Simulation summary

PBEsol gives Ba$_2$ScAgO$_4$ [P4/mmm, #123] an electron band mass of 1.63 m₀.
PBEsol predicts that Ag2ZnSiSe3S [P1] has a G$_{VRH}$ of 18.25 GPa, a Hill-averaged Young's modulus of 48.59 GPa, an ω$_{max}$(Γ) of the simulation cell of 454.6 cm⁻¹, an excess enthalpy over a mechanical mixture of I$\bar{4}$ Ag$_2$ZnSiSe$_4$ and I$\bar{4}$ Ag$_2$ZnSiS$_4$ of 2.290 meV atom⁻¹, a Poisson's ratio (Hill) of 0.331 and a v$_L$ (polycrystal) of 3.673 km/s.
SevenNet-0 (machine-learned potential) predicts that CaSnS$_3$ [R$\bar{3}$c, #167] has an atomic volume of 23.7 Å³ per atom.
PET-OMAD-S (machine-learned potential) predicts that GaAlNAs [Pmn2$_1$, #31] has a bulk elastic modulus of 107 GPa.
GLLB-SC predicts that Cs$_4$AuCuAs$_2$ [C2/m, #12] (at 6 GPa) has a calculated lowest direct bandgap of 1.948 eV.
HSE06 gives monoclinic ZnMoO$_4$ (-1.5% biaxial strain in the (100) plane) a lattice constant a of 4.761 angstrom, a lattice constant b of 5.700 angstrom, a unit cell dimension c of 4.780 angstrom, a calculated density of 5.769 g/cm³, an average nearest-neighbor distance of 1.834 angstrom and a shortest Mo–neighbor distance in the first coordination shell of 1.756 angstrom. In the lab, ZnMoO4 (P2/c) shows a = 4.699, b = 5.749, c = 4.904 Å (powder X-ray diffraction, on the paper's own axes). In the lab, unstrained ZnMoO4 (P-1) shows a density of 4.34 g/cm³.
SevenNet-l3i5 (machine-learned potential) gives Ca$_3$SeC$_3$ [P$\bar{6}$m2, #187] a bulk elastic modulus of 54 GPa.
LDA predicts that Ti2AuC [P63/mmc] has an atomic volume of 13.2 Å³ per atom.
r2SCAN predicts that MgZn$_5$S$_3$Se$_3$ [P3m1, #156] has a lattice constant a of 3.937 angstrom, a unit cell dimension c of 19.38 angstrom, a calculated density of 4.367 g/cm³, an average nearest-neighbor distance of 2.375 angstrom, a shortest Mg–neighbor distance in the first coordination shell of 2.419 angstrom and a maximum first-shell bond length around magnesium of 2.584 angstrom.
r2SCAN gives GeSbAs$_2$ [Cm, #8] a minimum optical phonon frequency ω$_{min}$ at the Γ point (imaginary modes negative) of 73.83 cm⁻¹.
HSE06 predicts that In$_3$AlGaSb$_5$ [Cm, #8] has a calculated bandgap of 0.66 eV.
SevenNet-0 (machine-learned potential) gives TaAs$_2$ [P6$_2$22, #180] (at 10 GPa) an atomic volume of 16.3 Å³ per atom.